{"formula": "Ag₂ZnSiSSe₃", "sg": "Cm", "case": "-1.6% (100) biaxial strain", "xc": "HSE06", "remark": "without LO-TO splitting", "ω_max(Γ) [1/cm]": 486}
{"formula": "3R-AgAlO₂", "case": "pressure: 6 GPa", "measured": "AgAlO2 (P63/mmc) at ambient pressure: volume 11.09 Å³/atom (diffraction)", "xc": "PET-OMat-S (machine-learned potential)", "volume per atom [A^3/atom]": 10.9}
{"formula": "FeNbF6", "sg": "Fm-3m", "case": "+0.5% biaxial strain in the (001) plane", "measured": "unstrained FeNbF6 (R-3): volume 14.92 Å³/atom (diffraction)", "xc": "PET-OMat-S (machine-learned potential)", "volume per atom [A^3/atom]": 17.2}
{"formula": "PtAu₃", "sg": "Pm3̄m", "case": "same cell size and shape as PtPd₃", "xc": "r2SCAN", "⟨dNN⟩ [Å]": 2.766, "average distance from the Au site to its 12 nearest neighbors [Å]": 2.766}
{"formula": "beta-HfMo₂O₈", "case": "under uniaxial strain of +1.5% in the [100] direction", "xc": "HSE06", "remark": "without LO-TO splitting", "ω_max(Γ) [1/cm]": 1070}
{"formula": "ordered Sn₀.₃₇₅Si₀.₁₂₅Ge₀.₅", "sg": "Cm", "xc": "optB86b-vdW", "calculated band gap [eV]": 0.00}
{"formula": "TaC", "sg": "P6̄2m", "xc": "PET-OMat-S (machine-learned potential)", "lowest q = 0 optical phonon frequency ν_opt (minus sign if imaginary) [1/cm]": 113.7}
{"formula": "Li2RuIn", "sg": "F-43m", "xc": "HSE06", "lowest q = 0 optical phonon frequency ν_opt (minus sign if imaginary) [1/cm]": 172.1}